First-principles data

According to B1WC, Sn$_{3}$As$_{2}$Se$_{6}$ (P-3) has a calculated largest energy gap near the Fermi level of 0.618 eV and a calculated occupied-unoccupied gap of 0.618 eV. According to DFT-PBEsol, a neutral Ag vacancy in KAgF4 (I4/mcm) (24-atom cell) has a calculated largest energy gap near the Fermi level of 0.945 eV and a calculated occupied-unoccupied gap of 0.059 eV. At the DFT-HSE06 level, In substituting for Si in Zn2SnSiAs4 (I-4) (1 in 4) shows a calculated largest energy gap near the Fermi level of 1.051 eV and a calculated occupied-unoccupied gap of 0.000 eV. At the DFT (LDA) level, Cs substituting for Rb (Cs$_\text{Rb}$) in CsCl-type rubidium hydride (1 of 16 replaced) shows a calculated largest energy gap near the Fermi level of 1.873 eV and a calculated occupied-unoccupied gap of 1.873 eV. Experiment gives undoped RbH (Fm-3m) a band gap of 4.91 eV (powder, optical transmission). According to DFT (LDA), a neutral Cl-on-S antisite (Cl$_\text{S}$) in Mn$_{2}$SCl$_{2}$ (C2/m) (30 atoms per supercell) has a calculated largest energy gap near the Fermi level of 1.526 eV and a calculated occupied-unoccupied gap of 0.000 eV. According to DFT-PBEsol, Hf substituting for Nb (Hf$_\text{Nb}$) in monoclinic aluminum niobate (1 of 6 replaced) has a calculated largest energy gap near the Fermi level of 3.427 eV and a calculated occupied-unoccupied gap of 0.170 eV. According to DFT-HSE06, neutral F at an interstitial site (F$_\text{i}$) in MnMg$_{5}$S$_{6}$ (C2/m) (36 atoms per supercell) has a calculated largest energy gap near the Fermi level of 1.740 eV, a calculated occupied-unoccupied gap of 1.168 eV, a net spin magnetization integrated over the cell of 14 Bohr magnetons and a maximum atom-resolved spin moment of 4.560 Bohr magnetons. At the DFT-HSE06 level, Zr substituting for Ti (Zr$_\text{Ti}$) in pseudobrookite-type aluminum titanate (1 of 6 replaced) shows a calculated largest energy gap near the Fermi level of 4.802 eV and a calculated occupied-unoccupied gap of 4.802 eV. According to DFT-PBEsol, P substituting for Se (P$_\text{Se}$) in ZnCd$_{2}$SeTe$_{2}$ (Cm) (1 of 6 replaced) has a calculated largest energy gap near the Fermi level of 0.737 eV and a calculated occupied-unoccupied gap of 0.000 eV. According to DFT-HSE06, a neutral O vacancy (V$_\text{O}$) in TlNaO$_{2}$ (P6$_{3}$/mmc) (32 atoms per supercell) has a calculated largest energy gap near the Fermi level of 1.102 eV and a calculated occupied-unoccupied gap of 1.102 eV. At the DFT-r2SCAN level, a neutral Hg-on-Zn antisite (site 2 of 3) in Cd4HgZn3Se8 (P3m1) (48-atom cell) shows a calculated largest energy gap near the Fermi level of 0.621 eV and a calculated occupied-unoccupied gap of 0.621 eV. At the BEEF-vdW level, Pb substituting for Na (Pb$_\text{Na}$) (6-fold site) in ZnNa$_{2}$Ge$_{2}$S$_{6}$ (Cc) (1 of 8 replaced) shows a calculated largest energy gap near the Fermi level of 2.124 eV and a calculated occupied-unoccupied gap of 0.000 eV. In the lab, undoped ZnNa2Ge2S6 (Cc) shows a band gap of 3.25 eV. According to PBEsol0, Sb substituting for Sn (Sb$_\text{Sn}$) in SnSr$_{2}$F$_{8}$ (C2/m) (1 of 4 replaced) has a calculated largest energy gap near the Fermi level of 3.377 eV, a calculated occupied-unoccupied gap of 2.385 eV, a net spin magnetization integrated over the cell of 1 Bohr magnetons and a maximum atom-resolved spin moment of 0.412 Bohr magnetons. According to PBE0, Ru substituting for Ta (site 2 of 2) in Ta3N5 (Cmcm) (1 in 18) has a calculated largest energy gap near the Fermi level of 2.137 eV, a calculated occupied-unoccupied gap of 2.137 eV, a net spin magnetization integrated over the cell of 3 Bohr magnetons and a maximum atom-resolved spin moment of 1.668 Bohr magnetons. According to DFT-HSE06, In4Ga2AlP7 (Cm) has a calculated largest energy gap near the Fermi level of 1.915 eV and a calculated occupied-unoccupied gap of 1.915 eV. According to PBEsol0, I substituting for Cl (I$_\text{Cl}$) (site 3 of 4) in SrCl$_{4}$ (P-1) (1 of 24 replaced) has a calculated largest energy gap near the Fermi level of 4.230 eV and a calculated occupied-unoccupied gap of 4.230 eV. According to DFT-HSE06, a neutral Sb interstitial in In3Ga4Sb7 (P1) (28-atom cell) has a calculated largest energy gap near the Fermi level of 0.486 eV and a calculated occupied-unoccupied gap of 0.000 eV. At the DFT-HSE06 level, the neutral Pb self-interstitial (Pb$_\text{i}$) in lead diselenide (Pnnm) (24 atoms per supercell) shows a calculated largest energy gap near the Fermi level of 1.126 eV and a calculated occupied-unoccupied gap of 1.126 eV. According to DFT-r2SCAN, neutral antisite sulfur on the lead sublattice (S_Pb) in N2 Pb1 S2 (P212121) (40-atom cell) has a calculated largest energy gap near the Fermi level of 0.655 eV and a calculated occupied-unoccupied gap of 0.655 eV. At the DFT-HSE06 level, Rb substituting for K in perovskite KVF3 (Pm-3m) (1 in 8) (remark: not the ground state) shows a calculated largest energy gap near the Fermi level of 3.129 eV, a calculated occupied-unoccupied gap of 3.129 eV, a net spin magnetization integrated over the cell of 24 Bohr magnetons and a maximum atom-resolved spin moment of 2.429 Bohr magnetons. At the DFT (LDA) level, a neutral Bi-on-La antisite (Bi$_\text{La}$) in BiLaRb$_{2}$Se$_{4}$ (P2/m) (32 atoms per supercell) shows a calculated largest energy gap near the Fermi level of 1.583 eV and a calculated occupied-unoccupied gap of 1.583 eV. According to r2SCAN+D3(BJ), Bi substituting for S (Bi$_\text{S}$) (site 2 of 2) in Ga$_{2}$In$_{2}$SSe$_{3}$ (P1) (1 of 4 replaced) has a calculated largest energy gap near the Fermi level of 0.618 eV and a calculated occupied-unoccupied gap of 0.000 eV. According to DD-RSH-CAM, As substituting for Te in KAuTe2 (P4/mbm) (1 in 16) has a calculated largest energy gap near the Fermi level of 0.729 eV, a calculated occupied-unoccupied gap of 0.729 eV, a net spin magnetization integrated over the cell of 1 Bohr magnetons and a maximum atom-resolved spin moment of 0.394 Bohr magnetons. According to r2SCAN+rVV10, Sn substituting for In (Sn$_\text{In}$) in Al$_{2}$GaInO$_{6}$ (R-3) (1 of 4 replaced) has a calculated largest energy gap near the Fermi level of 3.478 eV and a calculated occupied-unoccupied gap of 0.000 eV.